## SrPbO₂ (#9)
r2SCAN+rVV10 results
mean atomic volume: 18 Å³ per atom

## monoclinic KClO₃
HSE results
theoretical minimum direct energy gap: 7.06 eV
experiment: band gap = 8.0 eV (reflection and photoemission yield spectra)

## K₃AsO₄ (#217)
HSE results
formation enthalpy: -1.7 eV atom⁻¹
experiment: K3AsO4 (phase not stated): formation enthalpy = -1668.8 kJ/mol (298 K)

## Sn₃IrI₃ (#214)
r²SCAN results
formation enthalpy: -0.2 eV atom⁻¹

## CsHg4Bi3 (P4/mmm)
GGA-PBE results
formation enthalpy: -0.1 eV atom⁻¹

## V₂MoO₈ (#35)
r2SCAN+rVV10 results
formation enthalpy: -2.3 eV atom⁻¹

## MnRuBr₆ (#146)
r2SCAN+U+rVV10 results
maximum local magnetic moment: 4.46 μB
volume magnetization μ_0M: 0.16 T
ferromagnetic stabilization energy relative to the lowest competing magnetic order: 12 meV per magnetic atom

## Zr₃N₃SF (#63)
r²SCAN results
magnetic moment: 0.0 μB/atom